Simulation summary

TiZrN2 (space group P4/mmm), (100) biaxial strain, ε = +0.75% | DFT (r2SCAN) | volume 11 Å³ per atom
Nb | SCAN | volume 18 Å³ per atom [experimental value: volume 18.07 Å³/atom (diffraction)]
TiO2 (space group P6222) | Buckingham (force field) | volume 21 Å³ per atom [experimental value: TiO2 (P42/mnm): volume 10.41 Å³/atom (diffraction)]
Cr2CN (space group P-6m2), [0001] axis strained uniaxially by -3% | SevenNet-l3i5 (machine-learned potential) | volume 8 Å³ per atom